Calculated properties

Crystal & Space group & experiment & Functional & B$_{0}$ [GPa] \\
\hline
SnGe & No. 186 & - & GFN1-xTB (tight binding) & 65 \\
β-HgS & F-43m & HgS (phase not stated): bulk modulus = 68.6 GPa & PBE & 51 \\
NbN & Fm-3m & bulk modulus = 319 GPa (on a polycrystal) & PET-OMat-S (machine-learned potential) & 269 \\
Mo$_{6}$IrPt & No. 200 & - & PET-OMat-S (machine-learned potential) & 257 \\
CsRbGa$_{6}$ & No. 8 & - & SevenNet-l3i5 (machine-learned potential) & 28 \\
ScLaBiAlO$_{6}$ & No. 146 & - & SevenNet-l3i5 (machine-learned potential) & 137 \\
TiTaNbSi6 & P2 & - & SevenNet-l3i5 (machine-learned potential) & 170 \\
Cd$_{2}$Zn$_{2}$S$_{3}$Se & No. 156 & - & RPBE & 50 \\